Simulation summary

When RaPd3 (space group No. 166) is calculated with DFT-r2SCAN, the density ρ is 10.68 g cm⁻³, the E_hull (compound itself excluded from the hull) is -1 meV atom⁻¹, the atomisation energy per atom is 3.84 eV atom⁻¹ and the electronic DOS g(EF) is 0.69 per eV per atom.
When BaCu2AsF (space group No. 166) is calculated with DFT-r2SCAN, the ΔEf is -1.50 eV atom⁻¹.
When AgTaO3 (space group No. 167) is calculated with r2SCAN+rVV10, the average volume per atom is 12.0 Å³/atom. Measurements on AgTaO3 (R3c) find a volume of 12.10 Å³/atom (diffraction).
When a 3-fold coordinated fluorine atom in a 4 nm HfO2 dielectric (1.205 nm SiO2 underlayer, +0.4 V dipole) is calculated with HSE06 trap levels in a Markov noise model with charge-sheet steps, the log10 of the random telegraph noise in µV is 2.42.
When BaAgP(0001) surface (space group No. 194) is calculated with DFT-PBE, the specific surface energy is 0.70 J/m^2.
When MgRh3Te6 (space group No. 162) is calculated with DFT-r2SCAN, the net magnetization is 0.00 μ_B/atom.
When Ag2ZnCl4 (space group No. 227) is calculated with PBEsol, Reuss's bound at 300 K, the Reuss-averaged bulk modulus at 300 K (PBEsol) is 47 GPa.
We ran r2SCAN+rVV10 on CsIr2P2(001) surface (space group No. 139) and found that its work function Φ is 1.60 eV.
We ran r2SCAN+rVV10 on cubic perovskite CsMgCl3 and found that its self-trapping energy of the hole polaron is 0.70 eV and its single-particle level of the hole polaron measured from the VBM is 2.44 eV.
When GeNbS(111) surface (space group No. 129) is calculated with r2SCAN+rVV10, the specific surface energy is 0.76 J/m^2.
When CaHfPd2(110) surface (space group No. 123) is calculated with DFT-r2SCAN, the work function Φ is 3.32 eV.
When Ca3Be2As2S2 (space group R-3m) is calculated with DFT-r2SCAN, the net magnetization is 0.00 μ_B/atom.